{"formula": "zinc metasilicate (ZnSiO₃)", "sg": "C2/m, No. 12", "case": "(100) facet, 5.9-Å-thick slab", "xc": "PBE", "calculated smallest direct gap [eV]": 2.983}
{"formula": "WSSe", "sg": "P-3m1, No. 164", "case": "two-dimensional structure, N = 3 layers", "measured": "WSSe (alloy, P63/mmc): optical gap = 1.77 eV (1 layer, micro-photoluminescence peak)", "xc": "LDA", "calculated smallest direct gap [eV]": 1.734}
{"formula": "H-lanthanum orthoborate (010) surface", "sg": "P2₁/m, No. 11", "case": "7.7-Å-thick slab", "xc": "PBE", "calculated smallest direct gap [eV]": 3.664}
{"formula": "LuGaO₃ (11-20) surface", "sg": "R3c, No. 161", "case": "5.4-Å-thick slab", "xc": "r²SCAN+D3(BJ)", "calculated smallest direct gap [eV]": 3.235}
{"formula": "Sb₂SeTe₂", "sg": "R3m, No. 160", "measured": "Sb2SeTe2 (R-3m): band gap = 0.34 eV (296 K, optical transmission)", "xc": "r²SCAN+D3(BJ)", "calculated smallest direct gap [eV]": 0.250}
{"formula": "MgZn₂O₃ (100) surface", "sg": "Cmc2₁, No. 36", "case": "4.9-Å-thick slab", "measured": "MgZn2O3 (alloy, P63mc): band gap = 3.99 eV (film, optical transmission)", "xc": "PBEsol", "calculated smallest direct gap [eV]": 2.253}
{"formula": "MgPbO₂ (100) surface", "sg": "P4/nmm, No. 129", "case": "6.0-Å-thick slab", "xc": "HSE06@PBE", "calculated smallest direct gap [eV]": 2.650}
{"formula": "Hf2ZrS4Te2", "sg": "C2/m", "case": "sheet, 2 layers", "xc": "HSE06@PBE", "calculated smallest direct gap [eV]": 1.770}
{"formula": "BiSb₃SeTe₅ (010) surface", "sg": "Cm, No. 8", "case": "4.3-Å-thick slab", "xc": "PBE", "calculated smallest direct gap [eV]": 1.527}
{"formula": "InGaPAs", "sg": "R3m", "case": "(11-20) surface, 4.1 Å film", "xc": "LDA", "calculated smallest direct gap [eV]": 1.873}
{"formula": "CsLuS₂", "sg": "R-3m, No. 166", "xc": "HSE06@PBE", "calculated smallest direct gap [eV]": 3.824}
{"formula": "antimony tritelluride (Sb₂Te₃)", "sg": "Pnma, No. 62", "case": "two-dimensional structure, N = 2 layers", "xc": "HSE06@PBE", "calculated smallest direct gap [eV]": 0.969}